Simulation summary

Crystal & Symmetry & System & measured & Theory & Computed Eg (direct) [eV] \\
\hline
NbScO4 & C2/m, no. 12 & (110)-oriented surface, 11.1 Å thin film & bulk NbScO4 (monoclinic wolframite-type, P2/c): band gap = 4.8 eV (powder, UV-vis diffuse reflectance) & HSE06 & 5.191 \\
Rb2PdH2 & I4/mmm & (001) surface, 6.3 Å film & - & HISS & 2.236 \\
MoZnN2 & P6_3mc, no. 186 & (11-20)-oriented surface, 7.2 Å thin film & - & HSE06 & 0.758 \\
RbCsSb2S4 & C2, no. 5 & (100)-oriented surface, 11.8 Å thin film & - & HSE06 & 2.567 \\
Pb3SSe2 & C2/c, no. 15 & - & - & LDA & 0.243 \\
tsumgallite (HGaO2) & - & - & HGaO2 (α, orthorhombic, Pnma): optical gap = 5.27 eV (direct allowed, sol-gel film on quartz annealed at 300 C, UV-VIS absorption) & HSE06 & 5.471 \\
Zn2CdSTe2 & P3m1, no. 156 & (11-20)-oriented surface, 4.2 Å thin film & - & HSE12 & 3.429 \\
InZnPS & R3m, no. 160 & (11-20)-oriented surface, 12.0 Å thin film & - & LDA & 1.334 \\
ZnCd2S2Te & Imm2, no. 44 & - & - & sX-LDA & 1.029 \\
SnSe5 & C2/m, no. 12 & ultrathin sheet, 2 monolayers & - & HSE06+D3 & 1.531 \\
MgSiPAs & - & film, in (010) orientation,, ~8 Å thick ({110} of the parent tetragonal lattice), outermost As replaced by Sb & - & HSE12 & 1.639 \\
BiNa2Cs & Fm-3m, no. 225 & - & - & r2SCAN & 0.645 \\